Calculated properties

With r2SCAN+D3(BJ), we obtain for a P dopant on a Se site in Ag2Bi2O2SSe in P4mm, tetragonal (1 of 4 replaced) a lattice parameter a of 3.940 Å, a c lattice constant of 9.279 Å, an average bond length at the dopant site (4 nearest neighbors) of 2.598 Å and a change in cell volume per atom of -0.552 %.
With PBEsol, we obtain for a (10-10) film of CrPdP (about 11 Å thick) a lattice parameter a of 3.543 Å, a b-axis lattice constant of 6.308 Å, an average nearest-neighbor distance ⟨d_NN⟩ of 2.382 Å and a thickness between the outermost atoms of 9.426 Å.
With r2SCAN, we obtain for an Ag dopant on a Ta site (11-fold site) in Ta5Si3 in Fmmm, orthorhombic (1 of 20 replaced) a lattice parameter a of 9.253 Å, a b-axis lattice constant of 9.244 Å, a c lattice constant of 11.87 Å, an average bond length at the dopant site (11 nearest neighbors) of 2.890 Å and a change in cell volume per atom of 0.456 %.
Calculations on La substituting for Ba in BaYIn2 in P4/mmm (1 in 8) with r2SCAN yield a lattice parameter a of 3.966 Å, a c lattice constant of 8.018 Å, an average bond length at the dopant site (14 nearest neighbors) of 3.767 Å and a change in cell volume per atom of -1.523 %.
Calculations on a C dopant on an As site in CuGeAsTe in R3m, rhombohedral (1 of 7 replaced) with r2SCAN yield a lattice parameter a of 4.028 Å, a c lattice constant of 20.04 Å, an average bond length at the dopant site (4 nearest neighbors) of 2.034 Å and a change in cell volume per atom of -4.423 %.
With r2SCAN, we obtain for a B dopant on a C site (site 4 of 7) in Hf3Ta3NbC7 in P1, triclinic (1 of 14 replaced) a lattice parameter a of 3.212 Å, a b-axis lattice constant of 5.567 Å, a c lattice constant of 9.634 Å, an average bond length at the dopant site (6 nearest neighbors) of 2.281 Å and a change in cell volume per atom of 0.633 %.
With HSE06, we obtain for UBi2O6 in P-3m1 a lattice parameter a of 3.866 Å, a c lattice constant of 9.544 Å, a theoretical density of 10.11 g/cm³, an average nearest-neighbor distance ⟨d_NN⟩ of 2.176 Å and a minimum nearest-neighbour distance of 1.994 Å.
Calculations on a Cr dopant on a Cu site in stannite Cu2CdSiTe4 in I-42m, tetragonal (1 of 8 replaced) with r2SCAN yield a lattice parameter a of 6.175 Å, a c lattice constant of 11.91 Å, an average bond length at the dopant site (4 nearest neighbors) of 2.711 Å and a change in cell volume per atom of 1.382 %.
Calculations on V substituting for Nb (site 1 of 2) in Ti5Nb3N8 in P-1 (1 in 6) with r2SCAN yield a lattice parameter a of 3.028 Å, a b-axis lattice constant of 5.257 Å, a c lattice constant of 10.08 Å, an average bond length at the dopant site (6 nearest neighbors) of 2.119 Å and a change in cell volume per atom of -1.041 %.
With r2SCAN, we obtain for a Ni dopant on a Pd site (next to 12 Cu) in Pd3Cu7 in P-1, triclinic (1 of 9 replaced) a lattice parameter a of 3.715 Å, a b-axis lattice constant of 5.172 Å, a c lattice constant of 6.887 Å, an average bond length at the dopant site (12 nearest neighbors) of 2.542 Å and a change in cell volume per atom of -1.233 %.
With r2SCAN, we obtain for RuPd7 in Fm-3m a lattice parameter a of 7.777 Å.
With HSE06, we obtain for Sr2Ca2Bi2S in Fmmm, orthorhombic a lattice parameter a of 5.232 Å, a c lattice constant of 17.43 Å, a theoretical density of 4.912 g/cm³, an average nearest-neighbor distance ⟨d_NN⟩ of 2.955 Å and an average distance between each Sr atom and its closest neighbour of 3.029 Å.
With r2SCAN, we obtain for a Pd dopant on a Pt site (next to 10 Pt and 2 Ru) in RuPt8 in I4/mmm, tetragonal (1 of 24 replaced) a lattice parameter a of 8.346 Å, a c lattice constant of 3.895 Å, an average bond length at the dopant site (12 nearest neighbors) of 2.763 Å and a change in cell volume per atom of -0.133 %.
With r2SCAN, we obtain for a Fe dopant on a Pd site in Y2PdAu3Al4 in P-4m2, tetragonal (1 of 4 replaced) a lattice parameter a of 4.260 Å, a c lattice constant of 10.53 Å, an average bond length at the dopant site (4 nearest neighbors) of 2.522 Å and a change in cell volume per atom of -0.323 %.
With PBEsol, we obtain for an Au dopant on a Ni site in NiAl2O4 in I41/amd, tetragonal (1 of 4 replaced) a lattice parameter a of 5.758 Å, a c lattice constant of 8.186 Å, an average bond length at the dopant site (4 nearest neighbors) of 2.121 Å and a change in cell volume per atom of 3.323 %.
With r2SCAN, we obtain for a Pb dopant on an Ag site (next to 8 Ag, 3 Mg and 1 Y) in MgYAg6 in C2/m, monoclinic (4.17% Pb-doped) a lattice parameter a of 9.388 Å, a b-axis lattice constant of 4.356 Å, a c lattice constant of 8.367 Å, an average bond length at the dopant site (12 nearest neighbors) of 3.070 Å and a change in cell volume per atom of 1.800 %.
With r2SCAN, we obtain for a Pb dopant on a Ta site in TaAs in I41md, tetragonal (1 of 18 replaced) a lattice parameter a of 3.473 Å, a c lattice constant of 11.78 Å, an average bond length at the dopant site (6 nearest neighbors) of 2.793 Å and a change in cell volume per atom of 2.342 %.
Calculations on NbPdZn2 in P4/mmm with r2SCAN yield a lattice parameter a of 2.934 Å, a c lattice constant of 6.928 Å, a theoretical density of 9.194 g/cm³, an average nearest-neighbor distance ⟨d_NN⟩ of 2.658 Å and a minimum nearest-neighbour distance of 2.610 Å.
Calculations on a Rb dopant on a K site in KNaPH in P3m1, trigonal (1 of 18 replaced) with r2SCAN yield a lattice parameter a of 4.971 Å, a c lattice constant of 4.332 Å, an average bond length at the dopant site (3 nearest neighbors) of 3.005 Å and a change in cell volume per atom of 0.455 %.
With r2SCAN, we obtain for Bi substituting for Sb (next to 2 Y and 4 Zr) in Y2ZrSb3 in I4/mmm (1 in 15) a lattice parameter a of 4.306 Å, a c lattice constant of 18.21 Å, an average bond length at the dopant site (6 nearest neighbors) of 3.147 Å and a change in cell volume per atom of 0.501 %.
Calculations on a Mn dopant on a Co site (site 7 of 7) in Fe5Co7 in P3m1, trigonal (4.76% Mn-doped) with r2SCAN yield a lattice parameter a of 2.488 Å, a c lattice constant of 25.46 Å, an average bond length at the dopant site (12 nearest neighbors) of 2.560 Å and a change in cell volume per atom of 0.505 %.
Calculations on Cd2OS in Pnma, orthorhombic with r2SCAN yield a lattice parameter a of 5.914 Å, a b-axis lattice constant of 3.707 Å and a c lattice constant of 13.82 Å.
With r2SCAN, we obtain for a Se dopant on a P site in CeRu2P2 in I4/mmm, tetragonal (1 of 10 replaced) a lattice parameter a of 4.020 Å, a c lattice constant of 10.41 Å, an average bond length at the dopant site (5 nearest neighbors) of 2.587 Å and a change in cell volume per atom of 5.014 %.
Experimentally, MnPbTeO6 (P312) has a = 5.101, c = 5.396 Å (300 K, neutron powder diffraction). With HSE06, we obtain for MnPbTeO6 in P312, trigonal (remark: not the ground state) a lattice parameter a of 5.083 Å and a c lattice constant of 5.479 Å.
Calculations on FeF3 in I41/amd, tetragonal with r2SCAN yield a lattice parameter a of 7.315 Å and a c lattice constant of 10.33 Å.
Measurements on ZrTiO4 (orthorhombic, Pbcn) find a density of 5.15 g/cm³ (theoretical density from unit cell). Calculations on ZrTiO4 in P21 with r2SCAN yield a lattice parameter a of 4.876 Å, a b-axis lattice constant of 4.977 Å, a c lattice constant of 5.130 Å, a theoretical density of 5.418 g/cm³, an average nearest-neighbor distance ⟨d_NN⟩ of 1.968 Å and an angle between the a and c axes of the conventional cell of 90.07 °.
Calculations on Si substituting for Ga in SrCuGa2Al in I-4m2 (1 in 10) with r2SCAN yield a lattice parameter a of 4.236 Å, a c lattice constant of 10.90 Å, an average bond length at the dopant site (5 nearest neighbors) of 2.503 Å and a change in cell volume per atom of -0.761 %.
Calculations on an Au dopant on a Pd site in B2 PdAl (1 of 16 replaced) with r2SCAN yield a lattice parameter a of 3.059 Å, an average bond length at the dopant site (8 nearest neighbors) of 2.688 Å and a change in cell volume per atom of 0.713 %.
Calculations on a Sb dopant on a Ga site in ZB GaAs (3.7% Sb-doped) with r2SCAN yield a lattice parameter a of 5.705 Å and a change in cell volume per atom of 2.062 %.
With r2SCAN, we obtain for a Mn dopant on a Fe site in Hf2FeIr in Fm-3m, cubic (1 of 8 replaced) a lattice parameter a of 6.426 Å, an average bond length at the dopant site (8 nearest neighbors) of 2.779 Å and a change in cell volume per atom of -0.188 %.
With r2SCAN, we obtain for a Mn dopant on an Al site (site 1 of 2) in D022 VAl3 (6.67% Mn-doped) a lattice parameter a of 3.762 Å, a c lattice constant of 8.199 Å, an average bond length at the dopant site (12 nearest neighbors) of 2.736 Å and a change in cell volume per atom of 0.457 %.
With r2SCAN, we obtain for Ba8ZnGa2 in C2/m a lattice parameter a of 21.04 Å, a b-axis lattice constant of 5.842 Å, a c lattice constant of 8.099 Å, a theoretical density of 4.536 g/cm³, an average nearest-neighbor distance ⟨d_NN⟩ of 3.439 Å and an angle between the a and c axes of the conventional cell of 106.6 °.